Ag8Cu [C2/m], under biaxial strain of +4.5% in the (100) plane by PET-OMat-S (machine-learned potential) -> strain energy 24.67 meV/atom, average in-plane stress (tensile positive) 4.708 GPa
MoWPt4 [C2/m] by WC (remark: doubtful: it includes the strain energy of another functional's geometry) -> ΔHf -0.37 eV atom⁻¹
LiMg8Pd2Pt4Zn [P2/m] by hybrid DFT (HSE06) -> ΔHf -0.78 eV atom⁻¹
Cd5MgS5Te [P3m1] by MACE-MPA-0 (machine-learned potential) -> mean atomic volume 27.3 Å³ per atom
Ba3SSe2 [Immm] by DFT-PBEsol (remark: doubtful) -> CBM effective mass 0.41 m₀
Se6V2Zr [P-31m] by r2SCAN+D3(BJ) -> density 5.646 g/cc, ⟨dNN⟩ 2.535 Å, lattice parameter a 6.139 Å, lattice parameter c 6.011 Å, ⟨d⟩ from the V site to its 6 NNs 2.521 Å
AsBr2La2 [P-3m1] by r2SCAN+D3(BJ) -> ΔHf -2.19 eV atom⁻¹
IrMnRhV [Pmmm], under biaxial strain of +1.5% in the (001) plane by DFT (r2SCAN) (remark: doubtful) -> average in-plane stress (tensile positive) 4.478 GPa
gahnite (zinc aluminate), under biaxial strain of +3.6% in the (111) plane by PET-MAD-S 1.6 (machine-learned potential) -> mean atomic volume 9.9 Å³ per atom [lab value: unstrained ZnAl2O4 (Fd-3m): volume = 9.44 Å³/atom (diffraction)]
As2PbSb2SnZn2 [Ama2] by DFT-PBEsol -> energy per atom referenced to the C2 atomic arrangement 6.362 meV/atom
Ba4I2OPt [P2/m] by mBEEF -> density of states N(E) averaged over approximately EF ± 0.2 eV 0.402 states/eV per atom
InGaS2Se [Cm] by DFT (LDA) (remark: doubtful: it includes the strain energy of another functional's geometry) -> ΔHf -0.60 eV atom⁻¹
W2Ru5Ir [Amm2] by hybrid DFT (HSE06) -> calculated energy band gap 0.00 eV
S6Ta3Tl2 [R32] by OFR2 -> density of states N(E) averaged over approximately EF ± 0.4 eV 0.277 states/eV per atom
MoNiV2 [P4/mmm], P = 1.5 GPa by WC -> calculated energy band gap 0.00 eV
Al2Cu2Ni [I4/mmm] by DFT-PBEsol -> density of states N(E) averaged over approximately EF ± 0.2 eV 0.302 states/eV per atom
GeSe (germanium monoselenide) [Pmma] by r2SCAN+D3(BJ) -> density of states N(E) averaged over approximately EF ± 0.2 eV 0.081 states/eV per atom
Fe6Mn [C2/m] by DFT-PBEsol (remark: not the ground state; doubtful) -> net magnetic moment μ 0.13 Bohr magnetons per atom
GaNbO4 [P2/c] by DFT-PBEsol -> mean atomic volume 10.6 Å³ per atom [lab value: GaNbO4 (C2): volume = 12.59 Å³/atom (diffraction)]
B2 MgY [Pm-3m] by MS-B86bl -> ΔHf -0.12 eV atom⁻¹ [lab value: formation enthalpy = -25.2 kJ/mol (powder)]
Cu2ZnSiS4 [Pmn21] by DD-r2SCANH -> strong-absorption edge at α = 10 × 10⁴ cm⁻¹ 4.060 eV, reflectance at 589 nm 19.52 %, refractive index at 589 nm 2.583, imaginary part of the refractive index at 589 nm 0.000, refractive index at 193 nm 2.757, imaginary part of the refractive index at 193 nm 1.183
In4Ni3Sn [P4mm] by DFT (r2SCAN) (remark: doubtful) -> density of states N(E) averaged over approximately EF ± 0.2 eV 0.459 states/eV per atom
NiGe (nickel germanide) [P213] by PET-MAD-S 1.6 (machine-learned potential) -> mean atomic volume 12.9 Å³ per atom [lab value: NiGe (Pnma): volume = 13.40 Å³/atom (diffraction)]
RuI3 [R-3] by rVV10 -> ΔHf -0.46 eV atom⁻¹ [lab value: RuI3 (phase not stated): formation enthalpy = -65.7 kJ/mol (298 K)]
C4Cl2F6Te [C2/c] by SevenNet-0+D3(BJ) (machine-learned potential) -> mean atomic volume 17.0 Å³ per atom
Al3S2 [R-3m], lattice parameters set to Al3Se2 values by HSE03 -> calculated energy band gap 0.00 eV
CuWSe4 [P2/c] by DFT (r2SCAN) -> density of states N(E) averaged over approximately EF ± 0.4 eV 0.489 states/eV per atom
C5H4N2O2 [P21/m], P = 2 GPa by r2SCAN+D3(BJ) -> lowest optical-branch frequency at the BZ center (negative for an imaginary mode) 58.40 cm⁻¹
Sr2ScNbO6 [P4/mcc] by hybrid DFT (HSE06) -> density 5.185 g/cc, ⟨dNN⟩ 2.108 Å, lattice parameter a 5.671 Å, lattice parameter c 8.147 Å
Eu2Ga7Li [P-4m2] by PBE+U -> net magnetic moment μ 0.00 Bohr magnetons per atom
Hf3ZrSe8 [R-3m] by rev-vdW-DF2 -> mean atomic volume 25.7 Å³ per atom
CoNi5 [P4/mmm] by AM05 (remark: doubtful: it includes the strain energy of another functional's geometry) -> ΔHf 0.00 eV atom⁻¹